DFT results

| Formula | Symmetry | Method | Remark | Result | measured |
|---|---|---|---|---|---|
| Ba3Dy2P4S16 | Pbcn | vdW-DF2 | - | lattice parameter a 19.723 angstrom; b-axis lattice constant 10.552 angstrom; lattice parameter c 12.989 angstrom | a = 19.112, b = 10.265, c = 12.602 Å (293 K, diffraction, on the paper's own axes) |
| yuanjiangite (AuSn) | - | rev-vdW-DF2 | - | lattice parameter a 4.375 angstrom; lattice parameter c 5.645 angstrom | a = 4.32 Å (NiAs type) |
| α-Al2O3 | R-3c | vdW-DF2 | - | lattice parameter a 4.857 angstrom; lattice parameter c 13.248 angstrom | a = 4.759, c = 12.989 Å (α, corundum (ruby), single crystal, ruby, about 0.05% Cr2O3) |
| GdIr2 | Fd-3m | r²SCAN | - | lattice parameter a 7.565 angstrom | a = 7.55 Å (C15 Cu2Mg type) |
| RbInS2 | C2/c | r²SCAN | - | lattice parameter a 11.177 angstrom; b-axis lattice constant 11.177 angstrom; lattice parameter c 15.716 angstrom; angle β between lattice vectors a and c 100.31 ° | a = 11.065, b = 11.064, c = 15.58 Å (single crystal, 153 K, single-crystal X-ray diffraction, on the paper's own axes) |
| LiMgVO4 | Cmcm | LDA | - | lattice parameter a 5.542 angstrom; b-axis lattice constant 8.459 angstrom; lattice parameter c 6.126 angstrom | a = 5.628, b = 8.612, c = 6.238 Å (293 K, diffraction, on the paper's own axes) |
| Na6Si3OS8 | P21/c | vdW-DF2 | - | lattice parameter a 6.897 angstrom; b-axis lattice constant 14.464 angstrom; lattice parameter c 17.804 angstrom; angle β between lattice vectors a and c 111.30 ° | - |
| anatase TiO2 | - | HSEsol | - | lattice parameter a 3.740 angstrom; lattice parameter c 9.498 angstrom | a = 3.76, c = 9.45 Å (C5 (anatase) type) |
| orthorhombic Al2W3O12 | - | PBE+D3 | D3 may have made this false | lattice parameter a 12.638 angstrom; b-axis lattice constant 9.116 angstrom; lattice parameter c 9.196 angstrom | - |
| K2AgIn3Se6 | C2/c | r2SCAN+D3 | - | lattice parameter a 11.678 angstrom; b-axis lattice constant 11.671 angstrom; lattice parameter c 21.260 angstrom; angle β between lattice vectors a and c 98.19 ° | - |
| NiSO4·H2O | C2/c | r2SCAN+rVV10 | - | lattice parameter a 6.741 angstrom; b-axis lattice constant 7.611 angstrom; lattice parameter c 7.341 angstrom; angle β between lattice vectors a and c 117.33 ° | a = 6.829, b = 7.605, c = 7.463 Å (monoclinic kieserite type (alpha), single crystal, 293 K, C2/c setting, single-crystal XRD, on the paper's own axes) |
| defect chalcopyrite HgIn2Te4 | I-4 | vdW-DF2 | - | lattice parameter a 6.595 angstrom; lattice parameter c 13.081 angstrom | a = 6.186, c = 12.37 Å (defect chalcopyrite, 298 K, structure assignment marked uncertain) |
| BaZnP2O7 | P-1 | PBE0 | - | lattice parameter a 5.325 angstrom; b-axis lattice constant 7.493 angstrom; lattice parameter c 7.599 angstrom; lattice angle α 102.76 °; angle β between lattice vectors a and c 93.00 °; unit-cell parameter γ 94.16 ° | - |
| rock-salt AgBr | Fm-3m | revPBE+D3 | - | lattice parameter a 5.713 angstrom | a = 5.774 Å (fcc) |
| tetragonal WB | - | PBE+D3 | - | lattice parameter a 3.118 angstrom; lattice parameter c 16.858 angstrom | a = 3.115, c = 16.92 Å (α-MoB type, tetragonal) |
| L21 Pd2MnSn | - | PBE+D3 | - | lattice parameter a 6.343 angstrom | a = 6.383 Å (polycrystal, X-ray diffraction) |
| HT-LiCoO2 | - | r2SCAN+D4 | - | lattice parameter a 2.803 angstrom; lattice parameter c 13.880 angstrom | a = 2.816, c = 14.08 Å (powder X-ray diffraction) |
| 1T-ZrS2 | P-3m1 | optB86b-vdW | - | lattice parameter a 3.653 angstrom; lattice parameter c 5.829 angstrom | a = 3.69, c = 5.86 Å (CdI2 type (C6)) |
| hexagonal close-packed Zr | - | r2SCAN+D3 | - | lattice parameter a 3.225 angstrom; lattice parameter c 5.125 angstrom | a = 3.23, c = 5.15 Å (hcp, polycrystal, 97.6% purity, textured) |
| weissbergite (TlSbS2) | P-1 | AM05 | - | lattice parameter a 6.177 angstrom; b-axis lattice constant 6.443 angstrom; lattice parameter c 11.748 angstrom; lattice angle α 102.41 °; angle β between lattice vectors a and c 96.58 °; unit-cell parameter γ 105.50 ° | a = 6.123, b = 6.293, c = 11.838 Å (on the paper's own axes) |
| BaSm2ZnO5 | Pnma | B3LYP | - | lattice parameter a 12.687 angstrom; b-axis lattice constant 5.860 angstrom; lattice parameter c 7.309 angstrom | a = 7.204, b = 12.588, c = 5.812 Å (orthorhombic green phase (BaY2CuO5 type), (Pbnm setting, x-ray powder Rietveld refinement, on the paper's own axes) |
| Zn2MoO4(TeO3) | P21 | r2SCANh | - | lattice parameter a 5.154 angstrom; b-axis lattice constant 8.417 angstrom; lattice parameter c 7.256 angstrom; angle β between lattice vectors a and c 99.57 ° | - |
| LiSrAl3N4 | P-1 | SCAN | - | lattice parameter a 5.825 angstrom; b-axis lattice constant 7.457 angstrom; lattice parameter c 9.895 angstrom; lattice angle α 83.64 °; angle β between lattice vectors a and c 76.83 °; unit-cell parameter γ 79.59 ° | - |
| calcite-type FeBO3 | - | r2SCAN+D3 | D3 may have made this false | lattice parameter a 4.660 angstrom; lattice parameter c 14.585 angstrom | a = 4.626, c = 14.496 Å (calcite structure) |
| A15 V3Ir | - | AM05 | - | lattice parameter a 4.723 angstrom | a = 4.788 Å (A15) |
| alpha-MgH2 | - | PBE0 | - | lattice parameter a 4.487 angstrom; lattice parameter c 2.999 angstrom | a = 4.52, c = 3.025 Å (β, rutile type) |
| Heusler Cu2NiSn | - | MS2 | - | lattice parameter a 5.991 angstrom | a = 5.958 Å (Cu2MnAl type) |
| KSb5S8 | Pc | optB86b-vdW | - | lattice parameter a 8.223 angstrom; b-axis lattice constant 19.420 angstrom; lattice parameter c 11.987 angstrom; angle β between lattice vectors a and c 131.54 ° | - |
| Li2ZrF6 | P-31m | r2SCAN+D3 | - | lattice parameter a 4.924 angstrom; lattice parameter c 4.626 angstrom | a = 4.97, c = 4.66 Å |
| β-Nb3Br8 | - | revPBE+D3 | - | lattice parameter a 7.030 angstrom; lattice parameter c 37.907 angstrom | a = 7.08, c = 38.975 Å (β) |
| ZrSe3 | P21/m | r²SCAN | - | lattice parameter a 5.483 angstrom; b-axis lattice constant 3.779 angstrom; lattice parameter c 9.744 angstrom; angle β between lattice vectors a and c 97.67 ° | a = 5.411, b = 3.749, c = 9.44 Å (on the paper's own axes) |
| LaCu2 | P6/mmm | revPBE+D3 | - | lattice parameter a 4.299 angstrom; lattice parameter c 3.626 angstrom | a = 4.346, c = 3.82 Å (300 K, powder X-ray diffraction) |